Simulation summary

crystal, space group, system, theory, remark, result, observed
HfZr3C, Pm-3m, -, GGA-PBEsol, -, ν_H 0.301; polycrystalline longitudinal elastic wave velocity v_l 5.247 km s⁻¹; transverse elastic wave velocity in the polycrystal 2.799 km s⁻¹; elastic Debye temperature θ_D 348.8 K, -
ordered Rb0.2Cs0.8F, C2/m, -, HSE, -, ΔH_f -2.70 eV per atom, -
Lu3H3I2ClBr3, Cm, -, r2SCAN+D3(BJ), -, average distance from the Lu site to its 3 nearest neighbors 2.169 angstrom, -
L10 PdCd, -, -, TM, -, volume 16.7 Å³/atom, volume = 16.64 Å³/atom (diffraction)
1T-hafnium diselenide, P-3m1, "+1.6% strain along [1-100], no Poisson relaxation", rVV10, without LO-TO splitting, highest-frequency Γ mode without LO–TO splitting 202 cm⁻¹, -
BaCu2P2, P4/nmm, -, GGA-PBEsol, -, compression modulus 89 GPa, -
Hf2GePtS8, C2/m, -, HSE, -, calculated lowest direct band-gap energy E_dir 1.345 eV; hole effective mass (harmonic mean over directions) 0.646 m₀, -
Zr2AuCd, P4mm, -, GGA-PBEsol, -, volume 20.1 Å³/atom, -
palladium(II) selenide, P4_2/mmc, under an applied pressure of 6 GPa, HSE, -, volume 20.5 Å³/atom, "PdSe (P42/mbc) at ambient pressure: volume = 19.50 Å³/atom (153 K, diffraction)"
hexagonal WSi2, P6222, "+2% biaxial strain in the (10-10) plane, other dimensions held", r²SCAN, -, E(ε) − E(0) 19.07 meV/atom; average in-plane stress (σ_xx + σ_yy)/2 (tensile > 0) 10.90 GPa, -
In4BP5, R3m, -, PET-OMAD-S (machine-learned potential), -, C44 29.04 GPa; ν_H 0.329; Vickers hardness (empirical model) 4.116 GPa; polycrystalline longitudinal elastic wave velocity v_l 4.831 km s⁻¹; transverse elastic wave velocity in the polycrystal 2.437 km s⁻¹; elastic Debye temperature θ_D 287.7 K, -
ScZrRh2, Fm-3m, -, GGA-PBEsol, doubtful, electron-phonon coupling strength λ 0.601; electronic mean free path ℓ at room temperature 4.834 nm, -
HfTaGe, Fmmm, -, MACE-MPA-0 (machine-learned potential), -, frequency of the lowest Γ-point optical mode (negative values denote imaginary frequencies) 64.07 cm⁻¹, -
thortveitite (scandium disilicate), -, under an applied pressure of 3 GPa, HSE06+BSE, -, ground-state direct-exciton binding energy 1.150 eV; energy of the lowest optically active exciton 5.922 eV; n(589 nm) with excitonic effects 1.878, "Sc2Si2O7 (C2/m) at ambient pressure: refractive index = 1.803 (at 589 nm, greatest principal value)"
YScIn2N4, P2/m, +1.2% equibiaxial strain in (001), GGA-PBEsol, -, E(ε) − E(0) 4.139 meV/atom; average in-plane stress (σ_xx + σ_yy)/2 (tensile > 0) 4.548 GPa, -
copper zinc silicon sulfide, Pmn2_1, +0.75% equibiaxial strain in (001), GGA-PBEsol, -, calculated lowest direct band-gap energy E_dir 1.302 eV, "unstrained Cu2ZnSiS4 (wurtz-stannite, Pmn21): smallest direct gap = 3.32 eV (300 K)"
Mg2Cd3HgS6, P3m1, -, r²SCAN, -, effective mass of electrons 0.18 m₀, -
TiMo3C2P2, P3m1, -, GGA-PBEsol, -, volume 12.3 Å³/atom, -
LiCu3TiTe4, P-43m, "(111)-plane biaxial strain: +4.5%, cell clamped out of plane", GGA-PBEsol, -, E(ε) − E(0) 27.00 meV/atom; average in-plane stress (σ_xx + σ_yy)/2 (tensile > 0) 3.614 GPa, -
O1-nickel dioxide, -, +0.8% [1-100] uniaxial strain, vdW-DF2, doubtful: it relaxed to a cell whose proportions differ from the given one's by over 8%; without LO-TO splitting, highest-frequency Γ mode without LO–TO splitting 591 cm⁻¹, -
HfPtAgCu, I-4m2, -, PET-MAD-S 1.6 (machine-learned potential), -, C44 78.37 GPa; ν_H 0.357; polycrystalline longitudinal elastic wave velocity v_l 4.020 km s⁻¹; transverse elastic wave velocity in the polycrystal 1.895 km s⁻¹; elastic Debye temperature θ_D 252.7 K, -
monoclinic indium monoselenide, C2/m, -, r2SCAN+rVV10, -, calculated lowest direct band-gap energy E_dir 1.605 eV, "InSe (rhombohedral, R3m): smallest direct gap = 1.35 eV"
MgCd4Hg3Te8, P3m1, -, HSE, -, calculated bandgap energy 0.78 eV, -
Sb2SO6, C2/c, -, r²SCAN, doubtful: two programs disagree under PBEsol, lattice parameter b 4.716 angstrom; length of lattice vector c 8.863 angstrom; interaxial angle β in the conventional cell 112.1 degrees; average distance from the Sb site to its 8 nearest neighbors 2.634 angstrom, -